Computed values

CsAgPtF6 [P312] | DFT (r2SCAN) | calculated band gap 2.75 eV
MgO<sub>13</sub>P<sub>3</sub>V<sub>3</sub> [P2<sub>1</sub>/m] | hybrid DFT (HSE06) | calculated band gap 2.47 eV
Ba<sub>2</sub>Br<sub>6</sub>Ge [P2<sub>1</sub>/c] | hybrid DFT (HSE06) | calculated band gap 3.83 eV
Nb<sub>4</sub>SiTe<sub>4</sub> [Pbam] | hybrid DFT (HSE06) | calculated band gap 0.00 eV
B<sub>4</sub>CuLi<sub>2</sub>O<sub>10</sub>Pb<sub>2</sub> [C2/c] | r²SCAN+U | calculated band gap 2.45 eV
FGe<sub>4</sub>Na<sub>5</sub>Nd<sub>4</sub>O<sub>16</sub> [I-4] | hybrid DFT (HSE06) (remark: 4f levels left out) | calculated band gap 5.62 eV
TlCd2NpO6 [R3] | hybrid DFT (HSE06) | calculated band gap 1.96 eV
CoCsRhS<sub>3</sub> [P2<sub>1</sub>/m] | hybrid DFT (HSE06) | calculated band gap 2.05 eV
Mg<sub>2</sub>N<sub>6</sub>Ta<sub>2</sub>Ti [C2/m] | DFT (r2SCAN) | calculated band gap 1.08 eV
copper metagermanate (CuGeO<sub>3</sub>) [R-3] | hybrid DFT (HSE06) | calculated band gap 4.31 eV; vs expt.: band gap = 3.47 eV (dehydrated dioptase type, powder, 300 K, UV-VIS reflectance)
Ag2SnGeTe4 [Fmm2] | hybrid DFT (HSE06) | calculated band gap 0.26 eV
KGd(SO<sub>4</sub>)<sub>2</sub>·H<sub>2</sub>O [P2<sub>1</sub>/c] | hybrid DFT (HSE06) | calculated band gap 7.45 eV
CoPt<sub>2</sub>Rh<sub>3</sub> [C2/m] | DFT (r2SCAN) | calculated band gap 0.00 eV
Rb2AcPuO6 [Fm-3m] | hybrid DFT (HSE06) | calculated band gap 3.18 eV
Br<sub>6</sub>KMnSr [P-31c] | r²SCAN+U+rVV10 | calculated band gap 0.00 eV
Cu<sub>2</sub>Ge<sub>3</sub>La [I4/mmm] | DFT (r2SCAN) | calculated band gap 0.00 eV
Sr2CoIr2 [Immm] | DFT (r2SCAN) | calculated band gap 0.00 eV
Ag<sub>3</sub>Br<sub>2</sub>Cl<sub>6</sub>U [C2/m] | hybrid DFT (HSE06) | calculated band gap 1.88 eV
silver tantalate (AgTaO<sub>3</sub>) [R-3] | DFT (r2SCAN) | calculated band gap 2.71 eV
F<sub>6</sub>MnTlV [C2] | hybrid DFT (HSE06) | calculated band gap 3.50 eV
C<sub>10</sub>H<sub>13</sub>N<sub>2</sub>O<sub>7</sub>Re [P-1] | r²SCAN+rVV10 | calculated band gap 3.92 eV
InZnZr [C2/m] | DFT (r2SCAN) | calculated band gap 0.00 eV
AsLuPt [P6<sub>3</sub>/mmc] | DFT (r2SCAN) | calculated band gap 0.00 eV
CsNp<sub>2</sub>O<sub>7</sub>Sr [P4/mmm] | hybrid DFT (HSE06) | calculated band gap 2.25 eV
Au<sub>3</sub>Ge<sub>4</sub>MgSr<sub>2</sub> [P-4m2] | DFT (r2SCAN) | calculated band gap 0.00 eV
C<sub>12</sub>H<sub>32</sub>CuLi<sub>2</sub>O<sub>18</sub> [P1] | hybrid DFT (HSE06) | calculated band gap 3.98 eV
Hf<sub>2</sub>MgO<sub>5</sub> [Cmcm] | GW (G0W0 from r²SCAN) | calculated band gap 7.16 eV
SrB4Se7 [Pmn21] | hybrid DFT (HSE06) | calculated band gap 3.16 eV
MgMn2Ge4O12 [C2] | hybrid DFT (HSE06) | calculated band gap 2.73 eV
Li<sub>2</sub>Np<sub>3</sub>Se<sub>6</sub>Tl [C2/m] | r²SCAN+rVV10 | calculated band gap 0.77 eV
BiO<sub>3</sub>Y [C2/c] | DFT (r2SCAN) | calculated band gap 3.52 eV; vs expt.: BiO3Y (defective fluorite-type cubic, Fm-3m): smallest direct gap = 3.6 eV (film, spectroscopic ellipsometry and optical transmission)
K3AlS3 [C2/m] | r²SCAN+rVV10 | calculated band gap 3.40 eV